Calculated properties

tetragonal lead titanate, temperature: 300
functional: Boltzmann equation in PBEsol
mean lattice thermal conductivity at 300 K by the Boltzmann equation in PBEsol: 4.75 W/(m K)
lattice thermal conductivity in its worst direction at 300 K by the Boltzmann equation in PBEsol: 3.24 W/(m K)
ratio of the best direction's lattice thermal conductivity to the worst's at 300 K by the Boltzmann equation in PBEsol: 1.70
mean width of the phonons, as a share of their frequency, at 300 K by the Boltzmann equation in PBEsol: 3.99 %
share of the lattice thermal conductivity that is tunnelling between modes at 300 K by the Boltzmann equation in PBEsol: 8.82 %
experiment: thermal conductivity = 5.03 W/(m K) (300 K)

Ag1 Ga1 Mg2 Se4 (I-42m, tetragonal), temperature: 300
functional: Boltzmann equation in PBEsol
mean lattice thermal conductivity at 300 K by the Boltzmann equation in PBEsol: 2.29 W/(m K)
lattice thermal conductivity in its worst direction at 300 K by the Boltzmann equation in PBEsol: 2.17 W/(m K)
ratio of the best direction's lattice thermal conductivity to the worst's at 300 K by the Boltzmann equation in PBEsol: 1.08
mean width of the phonons, as a share of their frequency, at 300 K by the Boltzmann equation in PBEsol: 2.00 %
share of the lattice thermal conductivity that is tunnelling between modes at 300 K by the Boltzmann equation in PBEsol: 4.41 %

As2 Be1 Ge1 (I-42d, tetragonal), temperature: 300
functional: Boltzmann equation in PBEsol
mean lattice thermal conductivity at 300 K by the Boltzmann equation in PBEsol: 42.31 W/(m K)
lattice thermal conductivity in its worst direction at 300 K by the Boltzmann equation in PBEsol: 40.78 W/(m K)
ratio of the best direction's lattice thermal conductivity to the worst's at 300 K by the Boltzmann equation in PBEsol: 1.06
mean width of the phonons, as a share of their frequency, at 300 K by the Boltzmann equation in PBEsol: 0.29 %
share of the lattice thermal conductivity that is tunnelling between modes at 300 K by the Boltzmann equation in PBEsol: 0.31 %

Hg1 Te3 Zn2 (Cc, monoclinic), temperature: 300
functional: Boltzmann equation in PBEsol
mean lattice thermal conductivity at 300 K by the Boltzmann equation in PBEsol: 2.24 W/(m K)
lattice thermal conductivity in its worst direction at 300 K by the Boltzmann equation in PBEsol: 1.96 W/(m K)
ratio of the best direction's lattice thermal conductivity to the worst's at 300 K by the Boltzmann equation in PBEsol: 1.24
mean width of the phonons, as a share of their frequency, at 300 K by the Boltzmann equation in PBEsol: 2.07 %
share of the lattice thermal conductivity that is tunnelling between modes at 300 K by the Boltzmann equation in PBEsol: 4.25 %

Ag1 Al1 Hg2 Te4 (I-42m, tetragonal), temperature: 300
functional: Boltzmann equation in PBEsol
mean lattice thermal conductivity at 300 K by the Boltzmann equation in PBEsol: 1.09 W/(m K)
lattice thermal conductivity in its worst direction at 300 K by the Boltzmann equation in PBEsol: 0.93 W/(m K)
ratio of the best direction's lattice thermal conductivity to the worst's at 300 K by the Boltzmann equation in PBEsol: 1.26
mean width of the phonons, as a share of their frequency, at 300 K by the Boltzmann equation in PBEsol: 5.00 %
share of the lattice thermal conductivity that is tunnelling between modes at 300 K by the Boltzmann equation in PBEsol: 7.00 %

As4 Be1 Hg1 Sn2 (I-42m, tetragonal), temperature: 300
functional: Boltzmann equation in PBEsol
remark: without scattering by electrons
mean lattice thermal conductivity at 300 K by the Boltzmann equation in PBEsol: 6.04 W/(m K)
lattice thermal conductivity in its worst direction at 300 K by the Boltzmann equation in PBEsol: 4.86 W/(m K)
ratio of the best direction's lattice thermal conductivity to the worst's at 300 K by the Boltzmann equation in PBEsol: 1.37

Al1 Ge1 O3 (P-31m, trigonal), temperature: 300
functional: Boltzmann equation in PBEsol
mean lattice thermal conductivity at 300 K by the Boltzmann equation in PBEsol: 39.64 W/(m K)
lattice thermal conductivity in its worst direction at 300 K by the Boltzmann equation in PBEsol: 28.58 W/(m K)
ratio of the best direction's lattice thermal conductivity to the worst's at 300 K by the Boltzmann equation in PBEsol: 1.58
mean width of the phonons, as a share of their frequency, at 300 K by the Boltzmann equation in PBEsol: 0.65 %
share of the lattice thermal conductivity that is tunnelling between modes at 300 K by the Boltzmann equation in PBEsol: 1.35 %

Cd1 Mg2 Se3 (Cc, monoclinic), temperature: 300
functional: Boltzmann equation in PBEsol
mean lattice thermal conductivity at 300 K by the Boltzmann equation in PBEsol: 4.65 W/(m K)
lattice thermal conductivity in its worst direction at 300 K by the Boltzmann equation in PBEsol: 4.35 W/(m K)
ratio of the best direction's lattice thermal conductivity to the worst's at 300 K by the Boltzmann equation in PBEsol: 1.15
mean width of the phonons, as a share of their frequency, at 300 K by the Boltzmann equation in PBEsol: 1.20 %